DFT results

At the GLLB-SC level, Ga₂AlPAs₂ (P3m1) (+1.2% uniaxial strain along [0001]) shows a calculated Eg (direct) of 1.421 eV.

At the LDA level, PdNiSn₂ (Pmc2₁) shows an electronic density of states near the Fermi level (within about 0.2 eV) of 0.304 states/eV per atom.

At the GGA-PBEsol level, LiBiHfTiO₆ (F4̄3m) shows an E_f of -2.49 eV per atom.

According to r²SCAN, SnGeSi₂O₈ (Cmm2) (-3% biaxial strain in the (001) plane, other dimensions held) has a direction-averaged hole mass mh (harmonic mean) of 1.311 m_0, an E(ε) − E(0) of 33.19 meV per atom and a direction-averaged in-plane stress σip (positive for tension) of -20.16 GPa.

According to PET-MAD-S 1.6 (machine-learned potential), CdHg₃Zn₂O₆ (P3m1) has a volume per atom of 15.1 A^3/atom.

According to GGA-PBEsol, VGe₃ (Pm3̄n) has an E_f of 0.14 eV per atom.

According to PBE+D3, Ge2CO2 (I-4m2) has a Voigt–Reuss–Hill shear modulus of 48.53 GPa, a Hill Young's modulus EH of 115.5 GPa, a c11 of 310.6 GPa, a c12 of -0.82 GPa and a c13 of 27.45 GPa.

In the lab, ScPb2NbO6 (alloy, Pm-3m) shows a band gap of 3.2 eV (optical absorption edge). According to r²SCAN, ScPb₂NbO₆ (Amm2) has a calculated bandgap of 3.16 eV.

According to GGA-PBE, GeSi5N8 (R-3m) (remark: doubtful) has an E_f of -0.68 eV per atom.

At the GGA-PBEsol level, ScAlN2 (Pna21) (-0.75% biaxial strain in the (100) plane) shows a unit cell dimension a of 5.857 Å, a lattice constant b of 6.798 Å, a volumetric mass density of 3.508 g/cm^3, a mean nearest-neighbour distance of 1.928 Å, a shortest N–X distance (X in the first shell) of 1.870 Å and a d_max from N to its first coordination shell of 2.163 Å.

At the GGA-PBE level, TaV₄WC₆ (P6̄) (+1.6% biaxial strain in the (0001) plane, other dimensions held) shows an electronic density of states near the Fermi level (within about 0.4 eV) of 0.877 states/eV per atom.

According to GGA-PBE, V₅NbC₃N₃ (P3m1) has a volume per atom of 9.3 A^3/atom.

At the PET-OMAD-S (machine-learned potential) level, GaAl₂As₂P (Cm) (+2.4% uniaxial strain along [100]) shows a volume per atom of 22.3 A^3/atom.

According to MACE-MPA-0 (machine-learned potential), NiMoP2 (P63/mmc) (-1.2% uniaxial strain along [0001]) has a lowest optical phonon frequency at Γ (imaginary shown as negative) of 96.24 cm-1.

In the lab, unstrained Si (diamond, Fd-3m) shows a highest zone-centre phonon of 520.2 cm⁻¹ (single crystal, 298 K, Raman scattering). At the Tersoff (force field) level, Si (C2/m) (+1.2% uniaxial strain along [100]) (remark: without LO-TO splitting) shows a highest Γ-point phonon frequency of 612 cm-1.

At the LDA level, Hf5Nb3 (Pm) shows a unit cell dimension a of 5.416 Å, a lattice constant b of 2.919 Å, a c-axis length of 9.845 Å, a volumetric mass density of 12.50 g/cm^3, a mean nearest-neighbour distance of 2.783 Å and an angle between the a and c axes of the conventional cell of 91.55 °.

According to GGA-PBEsol, MgCoO₂ (P4/mmm) has a volume per atom of 9.6 A^3/atom.

At the SevenNet-l3i5 (machine-learned potential) level, CoHgAsBr (P3m1) shows a Voigt–Reuss–Hill shear modulus of 7.22 GPa, a Hill Young's modulus EH of 19.90 GPa, a c11 of 38.52 GPa, a c12 of 21.85 GPa, a c13 of 16.69 GPa and a c33 of 58.76 GPa.

According to GGA-PBEsol, Li₄Fe₃CoO₈ (R3̄m) (-0.5% uniaxial strain along [0001]) has a spin polarisation near the Fermi level of 0.60 % and a maximum site-projected spin moment of 3.576 μB.

According to GGA-PBE, NbPt₃S₆Se₂ (P2/m) (at 2 GPa) (remark: doubtful) has an electronic density of states near the Fermi level (within about 0.4 eV) of 0.362 states/eV per atom.

According to GGA-PBE, InGaCdO₄ (R3m) (+6.75% shear strain between [1-100] and [11-20]) has a mean nearest-neighbour distance of 2.058 Å, a shortest O–X distance (X in the first shell) of 1.949 Å and a d_max from O to its first coordination shell of 2.321 Å.

Measurements on unstrained FeCoPtNi (alloy, Fm-3m) find a saturation moment per atom of 1.452 μB (50 K, isothermal magnetization). At the GGA-PBEsol level, FeCoPtNi (Pmmm) (-1.6% biaxial strain in the (010) plane) shows a total magnetic moment per atom of 1.38 μB per atom.

At the PET-MAD-S 1.6 (machine-learned potential) level, SbBP₂ (P3m1) shows a lowest optical phonon frequency at Γ (imaginary shown as negative) of 140.4 cm-1.

At the EAM (force field) level, Fe₃Co₃Pd₂Ni₄ (Cm) (+2.4% uniaxial strain along [100]) shows a volume per atom of 12.0 A^3/atom.